First-principles data

Q: What does SCAN+rVV10 give for Rb2K3AgO2Te [Pmm2]?
A: The computed band gap is 1.6 eV.

Task: estimate the rSCAN result for Pt3Cd [R-3m].
Answer: computed band gap 0.0 eV

Task: estimate the rSCAN result for BaLaPd2Sb2 [P-3m1].
Answer: computed band gap 0.0 eV

Q: What does HSEsol+SOC give for LaNi2P2 [I4/mmm] (under biaxial strain of +2% in the (001) plane, other dimensions fixed)?
A: The computed band gap is 0.0 eV.
When unstrained LaNi2P2 (I4/mmm) is measured, the band gap is 0 eV (a metal, no gap).

Task: estimate the r2SCAN meta-GGA result for B7NP6 [R3].
Answer: computed band gap 1.8 eV

Q: What does LMBJ give for Ga2In2AlN5 [R-3m]?
A: The computed band gap is 2.5 eV.

Task: estimate the HSE06 hybrid DFT result for cubic calcium fluoride.
Answer: computed band gap 9.3 eV
In experiments on CaF2 (Fm-3m), the optical gap is 11.11 eV (single crystal, synchrotron normal-incidence reflectance).

Q: What does DFT (PBEsol) give for Ga6NPSb4 [Pmm2]?
A: The computed band gap is 0.0 eV.

Task: estimate the GW (G₀W₀@r2SCAN) result for SnSc2Se4 [R-3m].
Answer: computed band gap 1.5 eV

Q: What does r2SCAN meta-GGA give for aluminum nitride (AlN) [F-43m] ([001], [110] shear strain component = +3.6%)?
A: The computed band gap is 3.8 eV.
Experiment gives unstrained AlN (zinc blende, F-43m) a band gap of 5.34 eV (indirect).

Q: What does HSE06 hybrid DFT give for Co2TaSi2 [Fmmm]?
A: The computed band gap is 0.0 eV.

Q: What does PBEsol+DMFT give for Ti3Ir2Pt [P4/mmm]?
A: The computed band gap is 0.0 eV.